NbN in Fm-3m
functional: DFT (PBE)
mean atomic volume: 10.7 A^3/atom
observed: volume = 10.47 Å³/atom (diffraction)

Hg1 In1 Na1 Sc1 in P4/nmm
functional: DFT (PBE)
formation energy per atom: -0.24 eV/atom